With DFT-HSE06, we obtain for Cu<sub>3</sub>S<sub>3</sub>Sc [R-3] a calculated least direct gap of 2.33 eV, a density of 4.75 g/cm³ and an energy above competing phases of 8 meV/atom. Experimentally, Cu3S3Sc (trigonal, P-3) has a band gap of 1.86 eV (thermal gap from conductivity).

Calculations on brownmillerite In<sub>2</sub>O<sub>5</sub>Sr<sub>2</sub> [Ima2] with DFT-PBEsol yield a volume of 15.4 Å³/atom. In experiments on In2O5Sr2 (Ima2), the volume is 15.46 Å³/atom (diffraction).